Simulation summary

Within PBE+D3(BJ), a neutral Al vacancy (4-fold site) in a sheet of H2Al2SO3 (32-atom cell) is found to have a net spin moment of the cell of 1 μB and a largest spin moment on one atom of 0.210 μB.
The (11-20) surface of SnSiGe2 in R3m (8.2 Å film, hydrogen-capped) was studied in PBE, where its ionization potential equals 4.61 eV.
KCl was studied in PBEsol, where its formation energy equals -2.00 eV/atom. When it is measured, the formation enthalpy is -436.7 kJ/mol (sylvite, 298 K).
The (010) surface of YSc2In2N5 in Imm2 (9.2 Å film) was studied in PBEsol0, where its electron affinity equals 2.16 eV.
The neutral point defect v_{Ge} (site 2 of 2) in orthorhombic Si4CGe3 in Amm2, no. 38 (pure-element reservoirs, 32-atom supercell) was studied in r2SCAN (remark: doubtful: it includes the strain energy of another functional's geometry), where its formation energy equals 1.11 eV.
rhombohedral RuCuAl4 in R-3m, no. 166 was studied in PBE (remark: doubtful: it includes the strain energy of another functional's geometry), where its formation energy equals -0.20 eV/atom.
Within PBE+D3(BJ), hexagonal TaSe2 in P6_3/mmc, no. 194 is found to have a lattice constant a of 3.423 Å, a lattice constant c of 12.70 Å, a density of 8.734 g/cm³, a mean distance to the nearest neighbour of 2.595 Å and a mean spacing of the layers of 6.348 Å. Experimentally, it has a = 3.436 Å (powder XRD) and a density of 8.669 g/cm³ (2H).
Within PBEsol, monoclinic Al4N3F3(100) surface in C2, no. 5 (12.2 Å thick film) is found to have an electron affinity of 3.22 eV.
A 2D sheet of Sn3S2TeSe3 was studied in PBEsol, where its mean distance to the nearest neighbour equals 2.660 Å, its height between the outermost atoms equals 3.428 Å, its lattice constant a equals 6.573 Å, its lattice constant b equals 11.38 Å, its mean distance from Se to its 3 nearest neighbours equals 2.704 Å and its mean distance from Te to its 3 nearest neighbours equals 2.884 Å.
Within r2SCAN, the (101) surface of YCo2B2 in I4/mmm (6.6 Å film) is found to have a density of states within about 0.2 eV of the Fermi level of 0.413 states/eV per atom.
CsAsO2 in Pbcm was studied in SCAN, where its calculated band gap equals 4.19 eV.
Within r2SCAN, B3 MgTe(110) surface (9.2 Å thick film) is found to have a surface energy of 0.38 J/m2.
Within PBEsol, the point defect Ti_{In} in rhombohedral InBP2 in R3m, no. 160 (1 out of 7) is found to have a lattice constant a of 3.447 Å, a lattice constant c of 19.47 Å, a mean distance from the doped site to its 4 nearest neighbours of 2.339 Å and a change in volume per atom of -6.554 %.
Within PBEsol, a 2D sheet of monoclinic SnPt2S2Se4 in C2, no. 5 (2-layer slab) (remark: doubtful) is found to have an electron effective mass of 1.36 m_e.
The point defect Sc_{Sr} (site 2 of 2) in monoclinic ordered Sr0.6Ca0.4O in C2/m, no. 12 (1 out of 9) was studied in PET-OMAD-S (machine-learned potential), where its substitution energy equals -0.88 eV.
Within PBE, orthorhombic NaLiO8Cl2 in Amm2, no. 38 is found to have a highest zone-centre vibration of the computed cell of 1063 cm⁻¹.
Within PBEsol, the point defect Ga_{Li} in tetragonal LiAl in I4_1/amd, no. 141 (biaxial ε∥ = -0.75% on (001), doping level 1/16) is found to have a density of states within about 0.4 eV of the Fermi level of 0.201 states/eV per atom.
The point defect N_{O} (site 1 of 2) in rhombohedral Mg3TeO6 in R-3, no. 148 (1 out of 24) was studied in PBEsol, where its net spin moment of the cell equals 1 μB.
orthorhombic Ti2PtNiSi2 in Pmc2_1, no. 26 was studied in PBE, where its bulk modulus equals 180 GPa.
rhombohedral Sc2GaAlSe6 in R3, no. 146 was studied in PET-OMAD-S (machine-learned potential), where its elastic constant C44 equals 26.58 GPa, its highest zone-centre vibration of the computed cell equals 294.6 cm⁻¹, its Poisson's ratio (Hill average) equals 0.331, its longitudinal speed of sound in a polycrystal equals 4.678 km/s, its transverse speed of sound in a polycrystal equals 2.350 km/s and its elastic Debye temperature equals 279.0 K.
Within PBEsol, the point defect Mg_{Na} in cubic NaH in Fm-3m, no. 225 (1 out of 16) is found to have a substitution energy of 1.33 eV.
Within PBEsol, the neutral point defect v_{Pt} (site 2 of 3) in trigonal IrPt3Al6 in P3m1, no. 156 (supercell of 30 atoms) is found to have a mean outward shift of the defect site's first shell of neighbours of 0.007 Å and a largest shift of a host atom of 0.128 Å.
Within PBEsol, Pt2Mo-type VNi2(010) surface (3.5 Å thick film) is found to have a work function of 4.70 eV.
Within PBE, the neutral point defect H_{i} in Au (pure-element reservoirs, 27-atom supercell) (remark: doubtful: it includes the strain energy of another functional's geometry) is found to have a formation energy of 1.12 eV.